Computed values

| Crystal | Space group | System | Method | Remark | Result | lab value |
|---|---|---|---|---|---|---|
| orthorhombic Mn-Fe-Pt-Ni compound MnFePtNi | Pmmm | +6.75% shear strain between [100] and [010] | DFT (PBEsol) | - | average nearest-neighbor distance 2.498 angstrom; shortest Ni–neighbor distance in the first coordination shell 2.498 angstrom; d_max from Ni to its first coordination shell 2.672 angstrom | - |
| cubic CuK2AsCl6 | Fm-3m | - | DFT (PBEsol) | - | cell volume per atom 23.9 Å^3/atom | - |
| monoclinic Al2InPAs2 | Cm | - | DFT (PBEsol) | - | enthalpy of formation -0.38 eV/atom | - |
| Al5GaN6 | P31m | -1.5% uniaxial strain along [0001] | DFT (PBEsol) | - | unit-cell edge length a 5.427 angstrom; c-axis length 4.950 angstrom; crystal density 3.797 g/cm^3; average nearest-neighbor distance 1.892 angstrom; shortest Al–neighbor distance in the first coordination shell 1.882 angstrom; d_max from Al to its first coordination shell 1.895 angstrom | - |
| monoclinic Hf-Nb compound HfNb | C2/m | - | MACE-MPA-0 (machine-learned potential) | - | Voigt–Reuss–Hill shear modulus 27.00 GPa; E_VRH 75.11 GPa | - |
| CuBiSbCl | P3m1 | at 1 GPa | DFT (LDA) | - | cell volume per atom 27.6 Å^3/atom | - |
| rhombohedral CuAc4HgGe2 (copper actinium mercury germanide) | R-3m | - | DFT (PBEsol) | - | enthalpy of formation -0.45 eV/atom | - |
| hexagonal PbGe3 (lead germanide) | P-6m2 | on the lattice of SnGe3 | DFT (PBEsol) | doubtful: differences from other cells or methods may come from unequal k-meshes, smearings or other settings; without LO-TO splitting | highest Γ-point phonon frequency 278 1/cm | - |
| B20 RuGe | P213 | -3% uniaxial strain along [110], other dimensions held | PET-MAD-S 1.6 (machine-learned potential) | - | E(ε) − E(0) 10.45 meV per atom; tension-positive uniaxial stress -8.156 GPa | - |
| tetragonal Ru-Co-Ni compound Ru5Co4Ni | P4/mmm | - | RPBE | - | density of electronic states g(E) within roughly 0.2 eV on either side of the Fermi level 1.572 states/eV per atom; electron spin polarization in an energy window around E_F -35.79 %; largest on-site spin moment 1.440 Bohr magnetons | - |
| monoclinic HfGeO4 | P2/c | - | DFT (PBEsol) | doubtful | CBM effective mass 0.55 m_e | - |
| tetragonal SrCo2P2 (strontium cobalt phosphide) | I4/mmm | +0.8% uniaxial strain along [001] | DFT (PBEsol) | doubtful | ⟨ε_⊥⟩ -0.279 % | - |
| hexagonal NaO (sodium oxide) | P-62m | -2.4% biaxial strain in the (11-20) plane | DFT (LDA) | - | E(ε) − E(0) 5.969 meV per atom; mean in-plane stress (negative in compression) -3.629 GPa | - |
| orthorhombic CsPbBr3 (cesium lead bromide) | Amm2 | - | DFT (LDA) | - | crystal density 5.178 g/cm^3; average nearest-neighbor distance 3.055 angstrom; unit-cell edge length a 5.910 angstrom; b-axis lattice constant 11.22 angstrom; c-axis length 11.22 angstrom; shortest Pb–X distance (X any atom) 2.919 angstrom | CsPbBr3 (orthorhombic, Pnma): density 4.87 g/cm³ (300 K) |
| ZnIn2S4 (zinc indium sulfide) | - | sheet, -2.4% biaxial strain in its plane | DFT (PBE) | - | E(ε) − E(0) 13.20 meV per atom; average in-plane stress σ_2D (+ tensile, − compressive) -4.489 N/m | - |
| cubic Sr2CaMoO6 (strontium calcium molybdenum oxide) | Fm-3m | at 3 GPa | GW (G0W0@PBE) | - | theoretical bandgap energy 3.49 eV | Sr2CaMoO6 (P21/c) at ambient pressure: band gap 2.7 eV (powder, diffuse reflectance) |
| tetragonal ordered Mg0.5Zn0.5O | P4/mmm | +1% uniaxial strain along [100] | DFT (PBE) | - | E(ε) − E(0) 0.713 meV per atom; tension-positive uniaxial stress 2.221 GPa | - |
| Sc2InGaO6 | R3 | - | PW91 | doubtful: it includes the strain energy of another functional's geometry | enthalpy of formation -2.61 eV/atom | - |
| orthorhombic TlCu2Br3 (thallium copper bromide) | Cmcm | - | DFT (PBEsol) | - | cell volume per atom 25.9 Å^3/atom | - |
| orthorhombic Sr2InNbS6 (strontium indium niobium sulfide) | Pmm2 | - | DFT (PBEsol) | - | cell volume per atom 25.1 Å^3/atom | - |
| trigonal ordered Cd0.5Zn0.5Te | P3m1 | - | PBEsol+D3 | - | softest optical mode frequency at q = 0 (negative if unstable) 21.16 1/cm | - |
| rhombohedral ordered Hg0.5Zn0.5S0.5Te0.5 | R3m | at 4 GPa | DFT (LDA) | without LO-TO splitting | highest Γ-point phonon frequency 354 1/cm | - |
| InBi | P4/nmm | - | PET-OMat-S (machine-learned potential) | - | compression modulus 39 GPa | - |
| 4H-SiC | P63mc | +2.4% uniaxial strain along [1-100] | DFT (PBEsol) | - | unit-cell edge length a 3.130 angstrom; c-axis length 10.05 angstrom; crystal density 3.167 g/cm^3; average nearest-neighbor distance 1.892 angstrom; shortest Si–neighbor distance in the first coordination shell 1.891 angstrom; d_max from Si to its first coordination shell 1.912 angstrom | unstrained SiC (4H, P63mc): a = 3.081, c = 10.085 Å, density 3.2 g/cm³ |
| Pt5Ni3Ge2Si6 | Pm | - | DFT (PBE) | - | unit-cell edge length a 8.099 angstrom; b-axis lattice constant 3.574 angstrom; c-axis length 8.124 angstrom; crystal density 10.38 g/cm^3; average nearest-neighbor distance 2.381 angstrom; angle between the a and c axes of the conventional cell 94.43 deg | - |
| orthorhombic ordered In0.5Ga1.5NAs | Amm2 | - | PBE+D3(BJ) | - | density of electronic states g(E) within roughly 0.2 eV on either side of the Fermi level 0.177 states/eV per atom | - |
| 2H-GaP | - | +2% biaxial strain in the (10-10) plane | CHGNet 0.3.0 (machine-learned potential) | - | E(ε) − E(0) 4.652 meV per atom; mean in-plane stress (negative in compression) 1.610 GPa | - |
| rhombohedral TiMg2GeO6 | R3 | -0.5% uniaxial strain along [0001] | rigid-ion Morse (force field) | - | E(ε) − E(0) 0.204 meV per atom; tension-positive uniaxial stress -1.278 GPa | - |
| trigonal ordered Mg0.5Cd0.25Zn0.25O | P3m1 | - | MACE-MPA-0 (machine-learned potential) | - | softest optical mode frequency at q = 0 (negative if unstable) 53.53 1/cm | - |
| rhombohedral ScBi2GaO6 (scandium bismuth gallium oxide) | R-3 | -3% biaxial strain in the (0001) plane | DFT (PBEsol) | - | cell volume per atom 12.1 Å^3/atom | - |
| orthorhombic PbGe2SiO8 | Cmm2 | on the lattice of WGe2SiO8 | HSE03 | - | theoretical bandgap energy 2.73 eV | - |
| rhombohedral ordered LiTa0.5Nb0.5O3 | R-3 | -1% uniaxial strain along [11-20] | MACE-MPA-0 (machine-learned potential) | - | E(ε) − E(0) 0.761 meV per atom; tension-positive uniaxial stress -2.209 GPa | - |